Computed values

| Crystal | Space group | System | Theory | Remark | Mean atomic volume [Å³/atom] | observed |
|---|---|---|---|---|---|---|
| CdCsLiTe₂ | #119 | - | MACE-MPA-0+D3(BJ) (machine-learned potential) | - | 33.4 | - |
| Sn3VS7Te | P3m1 | - | BEEF-vdW | doubtful: it relaxed to a cell whose proportions differ from the given one's by over 8% | 25.3 | - |
| Ga5AsSb4 | I-4m2 | - | DFT (r2SCAN) | - | 27.6 | - |
| I₂OSr₂ | #72 | -1% biaxial strain in the (100) plane | PET-OMat-S+D3(BJ) (machine-learned potential) | - | 31.1 | unstrained I2OSr2 (Ibam): volume = 31.09 Å³/atom (173 K, diffraction) |
| AlAsGa₂InSb₃ | #6 | - | hybrid DFT (HSE06) | - | 28.9 | - |
| AlAsBiP | #115 | - | DFT (PBEsol) | - | 27.1 | - |
| Na3Hg2In3Te8 | P-4 | - | r2SCAN+SOC | - | 37.6 | - |
| InPbS3 | P-31m | - | BEEF-vdW | - | 29.8 | - |
| Be2Sn2P3Bi | C2 | - | hybrid DFT (HSE06) | - | 22.0 | - |
| LiNaS | #129 | - | PET-OMAD-S (machine-learned potential) | - | 17.2 | - |
| AgCd₂Fe | #123 | +1% biaxial strain in the (001) plane | r2SCAN-L | - | 17.8 | - |
| Ag₂Au₂La | #71 | - | mBEEF | - | 21.5 | - |